Computed values

[PBEsol] FeCoSi4 (R-3m, rhombohedral): volume = 12.6 Å³/atom
[PBE] PtCo2NiAl4 (P4/mmm, tetragonal): volume = 12.5 Å³/atom
[PBEsol] Mg3Al (P63/mmc): volume = 20.5 Å³/atom
[PBE+D3(BJ)] zincblende aluminum monophosphide (F-43m, cubic): volume = 20.3 Å³/atom
[r²SCAN] orthorhombic calcium dichloride (Pnnm, orthorhombic): volume = 28.1 Å³/atom; vs expt.: volume 28.09 Å³/atom (diffraction)
[PET-OMat-S (machine-learned potential)] Si3CGe2 (P3m1, trigonal): volume = 17.7 Å³/atom
[PET-MAD-S 1.6+D3(BJ) (machine-learned potential)] RbK5F6 (C2/m, monoclinic): volume = 19.0 Å³/atom
[MACE-MPA-0 (machine-learned potential)] BaSrNb2O6 (P4/mmm, tetragonal): volume = 13.9 Å³/atom
[PET-MAD-S 1.6 (machine-learned potential)] Pt2SSe2Te (Cm, monoclinic): volume = 22.6 Å³/atom
[PBE] ZnRh2O4 (zinc rhodate) (Fd-3m, cubic): volume = 11.4 Å³/atom; vs expt.: volume 11.12 Å³/atom (diffraction)
[SevenNet-0+D3(BJ) (machine-learned potential)] Hf3TiS8 (P2/m, monoclinic): volume = 20.6 Å³/atom
[PET-MAD-S 1.6 (machine-learned potential)] Y2Cl3 (C2/m): volume = 26.6 Å³/atom
[PBE] ZnSiSe3 (R3c, rhombohedral): volume = 20.9 Å³/atom
[GFN1-xTB (tight binding)] Al3InAs4 (P-43m, cubic): volume = 22.6 Å³/atom
[MACE-MPA-0+D3(BJ) (machine-learned potential)] NaGeI3 (P21/m): volume = 36.2 Å³/atom
[PBE] Pt8SiGe3 (P4/mmm, tetragonal): volume = 16.8 Å³/atom